| compound | space group | case | experimental value | method | result |
|---|---|---|---|---|---|
| Sc4PTe4 | I4/m | - | - | rSCAN | average DOS within approximately ±0.2 eV of the Fermi level 0.453 states/eV per atom |
| RuMoTi2N4 | P-6m2 | - | - | PBEsol | average DOS within approximately ±0.2 eV of the Fermi level 0.508 states/eV per atom |
| Al4NP2Sb | P3m1 | using the Ga4NP2Sb cell parameters | - | r²SCAN | average DOS within approximately ±0.2 eV of the Fermi level 0.078 states/eV per atom |
| Sn2Mn2Sm | I4/mmm | - | - | HISS | average DOS within approximately ±0.2 eV of the Fermi level 0.181 states/eV per atom; degree of spin polarisation around EF 30.25 %; largest local magnetic moment (spin contribution) 5.938 μB |
| CuAl2-type FeGe2 | - | - | ordered moment = 1.2 μB (tetragonal Al2Cu type, for Fe) | r2SCAN-L | average DOS within approximately ±0.2 eV of the Fermi level 0.412 states/eV per atom; degree of spin polarisation around EF -7.13 %; largest local magnetic moment (spin contribution) 1.388 μB |
| NiCu3 | P63/mmc | using the Cu3Al cell parameters | - | PBEsol | average DOS within approximately ±0.2 eV of the Fermi level 0.527 states/eV per atom |
| Pd2Pt2Co | I4/mmm | - | - | PBEsol | average DOS within approximately ±0.2 eV of the Fermi level 1.289 states/eV per atom; degree of spin polarisation around EF -18.81 %; largest local magnetic moment (spin contribution) 1.961 μB |
| Ni4Mn | I4/m | - | Ni0.8Mn0.2 (alloy): ordered moment = 0.98 μB (for Mn, 96 K, in 20 kOe field, neutron diffuse scattering) | HSE06 | average DOS within approximately ±0.2 eV of the Fermi level 0.324 states/eV per atom; degree of spin polarisation around EF -33.56 %; largest local magnetic moment (spin contribution) 3.897 μB |
| Ga2Au2LaMg2 | R-3m | - | - | LDA | average DOS within approximately ±0.2 eV of the Fermi level 0.715 states/eV per atom |
| ordered TaMn2Ge0.5Si0.5 | P4/mmm | - | - | PBEsol+SOC | average DOS within approximately ±0.2 eV of the Fermi level 0.981 states/eV per atom; largest local magnetic moment (spin contribution) 0.228 μB; maximum absolute local orbital moment 0.026 μB |
| ordered Sr3Al0.5In0.5O | Fm-3m | -0.75% (001) biaxial strain | - | r2SCAN-L | average DOS within approximately ±0.2 eV of the Fermi level 0.893 states/eV per atom |
| CuPtO2 | R-3m | - | - | TM | average DOS within approximately ±0.2 eV of the Fermi level 0.844 states/eV per atom |
| SnCoV2 | Immm | - | - | PBEsol | average DOS within approximately ±0.2 eV of the Fermi level 0.927 states/eV per atom; average Fermi velocity 2.818 10⁵ m/s |
| ScSbS | P4/nmm | - | - | AM05 | average DOS within approximately ±0.2 eV of the Fermi level 0.115 states/eV per atom |
| In2NiAg | P3m1 | - | - | PBEsol | average DOS within approximately ±0.2 eV of the Fermi level 0.521 states/eV per atom |
| HfMo5 | Cmmm | - | - | WC | average DOS within approximately ±0.2 eV of the Fermi level 0.479 states/eV per atom |
| SnAu2P2 | P-3m1 | - | - | PBEsol | average DOS within approximately ±0.2 eV of the Fermi level 0.452 states/eV per atom |
| In2Pd2AgNi | P3m1 | - | - | TM | average DOS within approximately ±0.2 eV of the Fermi level 0.452 states/eV per atom |
| SnNbHf2 | Cmcm | - | - | HISS | average DOS within approximately ±0.2 eV of the Fermi level 0.585 states/eV per atom |
| AuAgPd2In2 | P3m1 | - | - | LDA | average DOS within approximately ±0.2 eV of the Fermi level 0.395 states/eV per atom |
| BiSn2Cu | P21/m | - | - | PBEsol | average DOS within approximately ±0.2 eV of the Fermi level 0.504 states/eV per atom |
| SnPbCu2La2 | P-6m2 | -0.8% (0001) biaxial strain | - | r²SCAN | average DOS within approximately ±0.2 eV of the Fermi level 0.315 states/eV per atom; ΔE vs. the undeformed cell 1.662 meV/atom; average in-plane stress (σxx + σyy)/2 (tensile > 0) -1.200 GPa |
| Ag3Zn | Fm-3m | - | - | PBEsol | average DOS within approximately ±0.2 eV of the Fermi level 0.276 states/eV per atom; average Fermi velocity 13.55 10⁵ m/s; elastic stiffness coefficient c11 112.6 GPa; elastic stiffness coefficient c12 118.4 GPa; elastic stiffness coefficient c44 54.09 GPa |
| Y2Co5P2 | P4/mmm | +3% biaxial strain in the (001) plane, other dimensions held | - | PBEsol | average DOS within approximately ±0.2 eV of the Fermi level 0.699 states/eV per atom; degree of spin polarisation around EF -35.75 %; largest local magnetic moment (spin contribution) 0.504 μB; ΔE vs. the undeformed cell 24.72 meV/atom; average in-plane stress (σxx + σyy)/2 (tensile > 0) 8.910 GPa |